First-principles data

The (001) surface of InNiO3 (Pnma) (10.2 Å film) was studied in DFT-PBEsol (remark: doubtful), where its work function Φ equals 5.71 eV.
Within DFT-r2SCAN, Zr4Au3In (P4/mmm, #123) is found to have an electronic DOS in a window of about ±0.4 eV centered on the Fermi energy of 0.932 states/eV per atom.
Within DFT-HSE06, Si substituting for As (Si_As) in Cd2Ge2P3As (C2, #5) (1 in 4) (remark: doubtful: it includes the strain energy of another functional's geometry) is found to have a substitution energy E_sub of 1.63 eV.
BaSrNiF6 (P3m1) was studied in DFT-HSE06, where its formation energy per atom equals -3.47 eV per atom.
Within DFT-PBEsol, Ag2Al2TeSe3 (Fmm2, #42) is found to have an electron band mass of 0.10 m0.
Within DFT-HSE06, the Ag2SO3 (001) surface (P21/c, #14) (9.4 Å film) is found to have an ionisation energy of 6.68 eV.
Cd substituting for In (Cd_In) (next to 4 As) in In5As3S3 (Pm, #6) (1 in 15) was studied in DFT-r2SCAN, where its lattice parameter along the a axis equals 4.150 Å, its b-axis lattice constant equals 12.57 Å, its c-axis length equals 6.031 Å, its mean dopant–neighbour distance over the 4 closest atoms equals 2.614 Å and its ΔV/V (per-atom volumes) equals -0.096 %.
A neutral vanadium antisite on the Au site in V2MoAu (P4/mmm, #123) (32-atom cell, from the pure elements) was studied in DFT-r2SCAN, where its formation energy E_f equals -0.02 eV.
Within rev-vdW-DF2, Ni substituting for Cu (Ni_Cu) in CuHg2GaTe4 (I-42m, #121) (1 in 4) is found to have a total spin moment ms of the cell of 1.045 μB and a largest local spin magnetic moment μ_spin of 0.585 μB.
the Y3Pt2PdIn2Sn (010) surface (Amm2, #38) (19.9 Å film) was studied in mBEEF (remark: doubtful: it includes the strain energy of another functional's geometry), where its γ_surf equals 1.49 J m-2.
N substituting for O (N_O) (site 1 of 3) in CdGa2O4 (Ama2, #40) (1 in 24) was studied in DFT-HSE06, where its calculated width of the largest electronic gap close to EF equals 2.244 eV, its calculated energy gap between occupied and unoccupied states equals 2.244 eV, its total spin moment ms of the cell equals 1 μB and its largest local spin magnetic moment μ_spin equals 0.636 μB. As measured, undoped CdGa2O4 (Fd-3m) has a band gap of 3.5 eV (powder, diffuse reflectance).
Within DFT-r2SCAN, the Au5In2 (001) surface (C2/c, #15) (3.8 Å film) is found to have a work function Φ of 3.81 eV.
the Sc2SbSe (100) surface (Pnma, #62) (10.2 Å film) was studied in DFT-PBEsol, where its electronic DOS in a window of about ±0.2 eV centered on the Fermi energy equals 0.637 states/eV per atom.
the CaZrP (100) surface (P4/nmm, #129) (6.2 Å film) was studied in DFT-r2SCAN, where its work function Φ equals 3.49 eV.
the CsHgBiF6 (11-20) surface (P312, #149) (6.2 Å film) was studied in DFT-PBEsol, where its ionisation energy equals 7.26 eV.
Within DFT (LDA), Ag substituting for Sn (Ag_Sn) in tetragonal SnO (1 in 16) is found to have an electronic DOS in a window of about ±0.4 eV centered on the Fermi energy of 0.105 states/eV per atom.
the La3As2S (100) surface (Immm, #71) (8.5 Å film) was studied in GAM, where its electronic DOS in a window of about ±0.2 eV centered on the Fermi energy equals 1.958 states/eV per atom.
the SrIr2Ge2 (100) surface (I4/mmm, #139) (6.3 Å film) was studied in PET-OMAD-S (machine-learned potential), where its γ_surf equals 1.47 J m-2.
MgCdO2 (Pmmn) was studied in DFT-r2SCAN, where its calculated Eg^dir equals 2.281 eV.
Ru5NiAl6 (P4/mmm, #123) was studied in DFT (LDA), where its electronic DOS in a window of about ±0.4 eV centered on the Fermi energy equals 0.646 states/eV per atom.
Within DFT-r2SCAN, MgInBr3 (Pnma, #62) is found to have a lattice parameter along the a axis of 9.603 Å, a b-axis lattice constant of 3.949 Å, a c-axis length of 15.47 Å, a mass per unit volume of 4.289 g/cm3, a mean nearest-neighbour distance of 2.747 Å and a closest atom–atom distance of 2.611 Å. Experimentally, it has a = 9.44, b = 3.954, c = 15.374 Å (diffraction, on the paper's own axes).
Within vdW-DF-C09, WV2IrO8 (Imm2, #44) is found to have an electronic DOS in a window of about ±0.4 eV centered on the Fermi energy of 0.354 states/eV per atom, a spin polarization P close to the Fermi level of 55.31 % and a largest local spin magnetic moment μ_spin of 1.104 μB.
The (10-10) surface of Sc2SiTe (R-3m) (3.4 Å film) was studied in DFT-HSE06, where its electronic DOS in a window of about ±0.2 eV centered on the Fermi energy equals 0.249 states/eV per atom.
Within rMS-RPBEl, a sheet of Li2IrCl6 (R-3) (2 layers) is found to have an electronic DOS in a window of about ±0.2 eV centered on the Fermi energy of 0.654 states/eV per atom, a spin polarization P close to the Fermi level of -82.37 % and a largest local spin magnetic moment μ_spin of 0.609 μB.